DFT results

According to TASK, zirconium germanate in Cmmm (-2.25% uniaxial strain along [100], other dimensions held) has a computed E$_g$^dir of 2.864 eV.

At the evGW@r2SCAN level, Sr$_3$AsBi in Pmmn shows a computed E$_g$^dir of 1.183 eV.

At the evGW@r2SCAN level, AgCu$_2$PS$_4$ in Pmn2$_1$ shows a computed E$_g$^dir of 2.307 eV.

At the evGW0@r2SCAN level, RbTlPdF$_3$Br in Pm (+1% biaxial strain in the (001) plane) shows a computed E$_g$^dir of 4.694 eV.

According to HSE06+D3, 3R-gallium selenide (+2.4% uniaxial strain along [1-100], other dimensions held) has a computed E$_g$^dir of 1.625 eV. Experiment gives unstrained GaSe (R3m) a band gap of 2.1 eV (Photoluminescence).

According to TASK, B2NP in I-42d has a computed E$_g$^dir of 2.970 eV.

According to HSE06, NaPS2 in R3m has a computed E$_g$^dir of 1.819 eV.

According to LAK, GaAl$_2$N$_2$P in Cm (+2.4% biaxial strain in the (100) plane) has a computed E$_g$^dir of 1.212 eV.

According to r2SCANh, the cesium rubidium calcium iodide CsRbCaI$_4$ in I4mm has a computed E$_g$^dir of 5.004 eV.

According to evGW0@PBEsol, CsRbLi2Hg2Se4 in Cmm2 has a computed E$_g$^dir of 3.535 eV.

According to DD-RSH-CAM+SOC, Zn$_2$SnSiP$_4$ in I-4 has a computed E$_g$^dir of 2.136 eV.

At the HSE06 level, MgCdTe2 in P-4m2 (+1.5% biaxial strain in the (001) plane) shows a computed E$_g$^dir of 2.226 eV.

At the vdW-DF2 level, GaAl$_5$PAs$_5$ in P3m1 (+1.2% biaxial strain in the (0001) plane) shows a computed E$_g$^dir of 1.216 eV.

According to PBEsol, Tl$_2$HfBr$_2$I$_4$ in C2/m has a computed E$_g$^dir of 1.998 eV.

According to r2SCAN, lithium iodide in P6$_3$/mmc has a computed E$_g$^dir of 4.489 eV. When LiI (Fm-3m) is measured, the band gap is 6.0 eV.

At the PBEsol level, the potassium indium selenide KInSe$_2$ in P-3m1 (on the lattice of KScSe2) shows a computed E$_g$^dir of 1.444 eV. When KInSe2 (C2/c) is measured, the optical gap is 2.71 eV (at an unstated temperature, from a Tauc plot of absorption, on a film).

According to OFR2, the cadmium mercury telluride Cd$_3$Hg$_2$Te$_5$ in R3m (remark: doubtful: the gap is so narrow that the bands may be crossed or inverted) has a computed E$_g$^dir of 0.044 eV.

According to B3PW91, the calcium lead fluoride Ca$_3$PbF$_8$ in Pm-3m (+1.6% biaxial strain in the (001) plane) has a computed E$_g$^dir of 7.337 eV.

At the HSE06+D3(BJ) level, SrCdAsI in R-3m (-1% biaxial strain in the (0001) plane) shows a computed E$_g$^dir of 1.713 eV, a strain energy per atom of 1.581 meV per atom and a half-trace of the in-plane stress tensor (compression negative) of -0.832 GPa.

According to evGW0@r2SCAN, HfRhBi intermetallic in F-43m has a computed E$_g$^dir of 0.525 eV.

At the DD-PBE0 level, the sodium gallium indium chloride NaGaIn$_2$Cl$_6$ in R-3 shows a computed E$_g$^dir of 4.908 eV.

At the PBEsol level, Sr$_5$SSe$_4$ in I4/mmm shows a computed E$_g$^dir of 2.102 eV.

According to B1WC, Ga$_3$P$_2$As in Imm2 (on the lattice of Al3P2As) has a computed E$_g$^dir of 2.122 eV.

According to WC, the barium lanthanum niobium oxide Ba$_2$LaNbO$_6$ in R-3 (-1.6% biaxial strain in the (0001) plane) has a computed E$_g$^dir of 3.285 eV.